{"compound": "Sn3SO6", "space_group": "Cmcm", "system": "on the lattice of Pb3SO6", "method": "rev-vdW-DF2", "⟨dNN⟩ [Å]": 1.868, "average distance from the Sn site to its first coordination shell [Å]": 2.286}
{"compound": "Ge3Si5", "space_group": "Cm", "system": "+3% uniaxial strain along [100], other dimensions held", "method": "PET-OMAD-S (machine-learned potential)", "strain energy [meV/atom]": 8.729, "uniaxial stress (tension positive) [GPa]": 4.386}
{"compound": "VHfS₂Se₂", "system": "nanosheet", "method": "WC", "density of states within about 0.2 eV of the Fermi energy [states/eV per atom]": 0.438, "spin polarization P close to the Fermi level [%]": 75.24, "maximum local spin moment [μB]": 1.059}
{"compound": "Ni2RhAl3", "space_group": "P4/mmm", "method": "GGA-PBE", "compression modulus [GPa]": 170}
{"compound": "ZrHfO₄", "space_group": "No. 4", "method": "GGA-PBEsol", "calculated minimum direct energy gap [eV]": 3.739}
{"compound": "ZrSSe", "system": "sheet, +2% biaxial strain in its plane", "method": "LDA", "remark": "doubtful", "EA [eV]": 5.14}
{"compound": "Zn₂GeSiN₄", "space_group": "No. 4", "method": "PBE+D3(BJ)", "calculated minimum direct energy gap [eV]": 2.736}
{"compound": "ZrNb₅CN₅", "space_group": "No. 99", "system": "+1.6% strain along [001], no Poisson relaxation", "method": "GGA-PBEsol", "density of states within about 0.4 eV of the Fermi energy [states/eV per atom]": 0.457, "uniaxial stress (tension positive) [GPa]": 8.129}
{"compound": "Hf₂MoCN₂", "space_group": "No. 156", "system": "(0001) plane strained biaxially by -0.5%", "method": "GGA-PBEsol", "density of states within about 0.2 eV of the Fermi energy [states/eV per atom]": 0.345, "strain energy [meV/atom]": 0.903, "direction-averaged in-plane stress σip (positive for tension) [GPa]": -2.365}
{"compound": "SiGa", "space_group": "No. 119", "method": "GGA-PBE", "ρ_calc [g/cm3]": 4.658, "⟨dNN⟩ [Å]": 2.617, "unit cell dimension a [Å]": 5.053, "lattice constant c [Å]": 2.731, "average Ga-site bond length (6 nearest neighbors) [Å]": 2.655}
{"compound": "MnSe", "space_group": "Pmc21", "method": "revPBE", "maximum local spin moment [μB]": 3.849}
{"compound": "α-cristobalite SiO2", "space_group": "P41212", "system": "+3.38% shear strain between [110] and [001]", "method": "HSE06@PBE", "calculated minimum direct energy gap [eV]": 7.367, "measured": "unstrained SiO2 (P42/mnm): optical gap 8.75 eV (single crystal, 290 K, optical absorption threshold)"}
{"compound": "AuGaSSe", "space_group": "No. 8", "system": "under biaxial strain of +1% in the (001) plane, other dimensions fixed", "method": "r2SCAN+D3(BJ)", "remark": "doubtful", "density of states within about 0.2 eV of the Fermi energy [states/eV per atom]": 0.081}
{"compound": "YTaO₄", "space_group": "No. 115", "method": "rSCAN", "remark": "doubtful: it includes the strain energy of another functional's geometry", "formation energy per atom [eV/atom]": -3.38, "measured": "YTaO4 (M' monoclinic, P2/c): formation enthalpy -2067 kJ/mol (powder, 298 K, oxide melt solution calorimetry with literature oxide enthalpies)"}
{"compound": "Sr2HfTiO6", "space_group": "P4/mmm", "method": "GGA-PBE", "formation energy per atom [eV/atom]": -3.26}
{"compound": "IrCuAl", "space_group": "No. 69", "method": "WC", "remark": "doubtful: it includes the strain energy of another functional's geometry", "formation energy per atom [eV/atom]": -0.07}
{"compound": "Li₂Co₃BiO₈", "space_group": "No. 166", "method": "r²SCAN", "maximum local spin moment [μB]": 0.000}
{"compound": "D023 HfAl3", "space_group": "I4/mmm", "system": "+3% biaxial strain in the (110) plane", "method": "r²SCAN", "density of states within about 0.2 eV of the Fermi energy [states/eV per atom]": 0.261, "strain energy [meV/atom]": 24.88, "direction-averaged in-plane stress σip (positive for tension) [GPa]": 7.427}
{"compound": "FePO₃", "space_group": "No. 160", "method": "PBE+U", "magnetic moment [Bohr magnetons per atom]": 0.00}
{"compound": "Li₂WO₄", "space_group": "No. 227", "system": "(001) plane strained biaxially by -1.2%", "method": "optB88-vdW", "strain energy [meV/atom]": 1.062, "direction-averaged in-plane stress σip (positive for tension) [GPa]": -1.421}
{"compound": "ZrTaC₂", "space_group": "No. 166", "method": "r²SCAN", "density of states within about 0.2 eV of the Fermi energy [states/eV per atom]": 0.268, "mean carrier speed at the Fermi energy [10⁵ m/s]": 7.711}
{"compound": "CrTiTaN₃", "space_group": "No. 164", "method": "GGA-PBEsol", "ρ_calc [g/cm3]": 9.440, "⟨dNN⟩ [Å]": 2.096, "unit cell dimension a [Å]": 3.016, "lattice constant c [Å]": 14.42, "average Ta-site bond length (6 nearest neighbors) [Å]": 2.160}
{"compound": "CuIn4", "space_group": "I4/mmm", "system": "+2% uniaxial strain along [001]", "method": "GGA-PBE", "strain averaged over the two transverse directions [%]": -0.709}
{"compound": "Cs₄ZnCl₆", "space_group": "No. 229", "system": "P = 1.5 GPa", "method": "LDA", "calculated energy band gap [eV]": 3.73}
{"compound": "CrCoBr₄", "space_group": "No. 65", "system": "P = 2 GPa", "method": "RPBE", "density of states within about 0.2 eV of the Fermi energy [states/eV per atom]": 0.657, "spin polarization P close to the Fermi level [%]": 100, "maximum local spin moment [μB]": 3.539}
{"compound": "Sc₂InN₃", "space_group": "No. 12", "method": "GGA-PBEsol", "volume [A^3/atom]": 11.7}
{"compound": "LaIn₂SiGe", "space_group": "No. 107", "method": "SevenNet-0 (machine-learned potential)", "volume [A^3/atom]": 24.7}
{"compound": "ZrTiO₄", "space_group": "No. 65", "system": "under biaxial strain of +1% in the (001) plane, other dimensions fixed", "method": "vdW-DF-C09", "remark": "doubtful", "conduction-band effective mass [m₀]": 0.90}
{"compound": "Al₂NAs", "space_group": "No. 156", "system": "constrained to the Al₂NP lattice", "method": "PBE+D3(BJ)", "N(EF) [states/eV per atom]": 0.108}
{"compound": "Mg3H4Se5", "space_group": "P-3m1", "method": "PET-OMat-S+D3(BJ) (machine-learned potential)", "volume [A^3/atom]": 17.9}
{"compound": "HgZnTe₂", "space_group": "No. 115", "system": "-2.25% uniaxial deformation along [110]", "method": "Stillinger-Weber (force field)", "remark": "without LO-TO splitting", "ω_max(Γ) [cm^-1]": 262}
{"compound": "K4HgP2", "space_group": "R-3m", "method": "LDA", "remark": "doubtful: it includes the strain energy of another functional's geometry", "formation energy per atom [eV/atom]": -0.41}